Computed values

| Crystal | Space group | System | Method | Remark | Result | measured |
|---|---|---|---|---|---|---|
| InGa3Se2S2 | Pm, monoclinic | - | PBE+D3(BJ) | - | cell volume per atom 24.4 A^3/atom | - |
| Cd4Te3Se | P-43m, cubic | - | BLYP | doubtful: it includes the strain energy of another functional's geometry | mixing energy relative to CdTe and CdSe in the F-43m structure 10.46 meV atom⁻¹ | - |
| CrMoCN | P3m1, trigonal | - | PBEsol | doubtful | D(E) averaged from about 0.4 eV below to about 0.4 eV above EF 0.455 states/eV per atom | - |
| SrAl4 | I4/mmm, tetragonal | - | r²SCAN | - | D(E) averaged from about 0.4 eV below to about 0.4 eV above EF 0.253 states/eV per atom | - |
| Ti8N5 | P-4m2, tetragonal | point defect F_N (site 2 of 4), 1 of 10 replaced | PBEsol | - | D(E) averaged from about 0.4 eV below to about 0.4 eV above EF 0.607 states/eV per atom | - |
| Sb2Se3 | Pnma | sheet, 3 layers | PBE+D3(BJ) | - | IP 4.96 eV | Sb2Se3 (orthorhombic, Pbnm setting, Pnma): ionisation energy 5.13 eV ((100) face, XPS valence band edge and secondary electron cut-off) |
| TiSSe | - | neutral Se vacancy in a sheet, 36-atom cell, from the pure elements | PET-OMat-S (machine-learned potential) | - | formation enthalpy 1.16 eV | - |
| HfSSe | P3m1 | neutral Se vacancy, under +1.5% of biaxial strain in the (0001) plane, 27-atom cell, from the pure elements | PBE+D3(BJ) | - | formation enthalpy 3.47 eV | - |
| BeTa2 | I4/mcm | (101) surface, 9.4 Å film | vdW-DF-C09 | - | WF 3.76 eV | - |
| CoNiGeSi | Pmm2, orthorhombic | (110) surface, 6.8 Å thick film | PBE | - | D(E) averaged from about 0.2 eV below to about 0.2 eV above EF 0.683 states/eV per atom | - |
| Ag | Fm-3m | (001) surface, 10.4 Å film | PBE | - | mean nearest-neighbor separation 2.906 Å; height difference between the highest and lowest nuclei in the film 8.213 Å; shortest interatomic distance 2.900 Å | - |
| HfTiMo2Si4 | C2/m | neutral Mo-on-Ti antisite, 32-atom cell | PBEsol | - | D(E) averaged from about 0.4 eV below to about 0.4 eV above EF 0.447 states/eV per atom | - |
| Ti2O3 | R-3c, rhombohedral | (0001) surface, 11.5 Å thick film | PBE | - | D(E) averaged from about 0.2 eV below to about 0.2 eV above EF 0.856 states/eV per atom | - |
| AlGa2P2As | Imm2, orthorhombic | point defect N_P (next to 2 Al and 2 Ga), 1 of 10 replaced | PBE | - | lattice parameter a 3.893 Å; cell parameter along the b axis 3.899 Å; c 16.52 Å; avg. dopant–NN distance (4 neighbors) 2.042 Å; per-atom volume change ΔV/V0 -3.888 % | - |
| Ni2GeSi | P21/m | (010) surface, 10.1 Å film | PW91 | doubtful: it includes the strain energy of another functional's geometry | surface energy σ 1.59 J m⁻² | - |
| MgCdCl4 | P2/c, monoclinic | 2D sheet, number of layers: 1 | PBE+D3(BJ) | - | conduction band minimum below the vacuum level 3.61 eV | - |
| Co3Pd | Pmmm, orthorhombic | (110) surface, 8.3 Å thick film | PBEsol | - | D(E) averaged from about 0.2 eV below to about 0.2 eV above EF 0.987 states/eV per atom; near-EF spin polarization -73.64 %; highest spin moment of any atom 1.862 μB | - |
| defect chalcopyrite CdAl2S4 | - | point defect V_S^0, 35-atom simulation cell, with respect to the elemental phases | LDA | doubtful: it includes the strain energy of another functional's geometry | formation enthalpy 3.59 eV | - |
| Al2PAs | R3m | neutral Al vacancy (next to 3 As and 1 P), 52-atom cell, from the pure elements | LDA | - | formation enthalpy 4.29 eV | - |
| AlAs | - | (10-10) film, about 14 Å thick | PBEsol | - | lattice parameter a 4.009 Å; cell parameter along the b axis 6.598 Å; mean nearest-neighbor separation 2.433 Å; vertical distance between the top and bottom atoms 12.08 Å | - |
| InGa4As5 | I-4, tetragonal | - | PET-MAD-S 1.6+D3(BJ) (machine-learned potential) | - | E_form -0.42 eV/atom | - |
| Sn5SiGe6 | P3m1, trigonal | point defect As_Ge (site 5 of 6), 5.56% As substitution | PBEsol | - | lattice parameter a 4.243 Å; c 21.06 Å; avg. dopant–NN distance (4 neighbors) 2.559 Å; per-atom volume change ΔV/V0 0.342 % | - |
| GaP | - | (110) surface, 7.7 Å thick film | PBEsol | - | theoretical band-gap energy 1.12 eV | GaP (F-43m): band gap 2.25 eV (p-type) |
| CaN2 | I4/mmm, tetragonal | - | MACE-MPA-0 (machine-learned potential) | - | cell volume per atom 13.4 A^3/atom | - |
| NaBeSb | P63/mmc, hexagonal | point defect Al_Be, -1.6% (0001) epitaxial strain, dopant fraction 1/8 | PBEsol | - | lattice parameter a 4.074 Å; c 9.368 Å; avg. dopant–NN distance (3 neighbors) 2.504 Å; per-atom volume change ΔV/V0 1.554 % | - |
| Ga5As4Sb | Cm, monoclinic | (010) surface, 6.1 Å thick film | PBEsol | - | IP 4.91 eV | - |
| TaNbN2 | P-3m1, trigonal | (10-10) surface, 7.6 Å thick film | PBE | - | D(E) averaged from about 0.2 eV below to about 0.2 eV above EF 0.487 states/eV per atom | - |
| MgZr2O5 | Cmcm, orthorhombic | (001) surface, 5.2 Å thick film | PBEsol | - | mean nearest-neighbor separation 1.927 Å; height difference between the highest and lowest nuclei in the film 4.307 Å; shortest interatomic distance 1.823 Å | - |
| α-cristobalite GeO2 | P41212, tetragonal | - | PBEsol | - | arithmetic mean of the Voigt and Reuss shear moduli 23.43 GPa; modulus of elasticity (Hill average) 49.23 GPa; c11 42.08 GPa; c12 1.91 GPa; c13 9.02 GPa; c33 40.60 GPa | GeO2 (amorphous, vitreous): shear modulus 18.9 GPa (77 K), Young's modulus 45 GPa (77 K) |
| Mg5Al3 | Amm2 | Pb substituting for Al (site 2 of 3), 1 in 24 | r²SCAN | - | D(E) averaged from about 0.4 eV below to about 0.4 eV above EF 0.407 states/eV per atom | - |
| SnSiO4 | P-421m | (100) surface, 9.1 Å film | PBEsol | doubtful: it includes the strain energy of another functional's geometry | surface energy σ 1.30 J m⁻² | - |
| SiS2 | - | Ga substituting for Si in a sheet, 1 in 8 | PBE+D3 | - | WF 6.54 eV | - |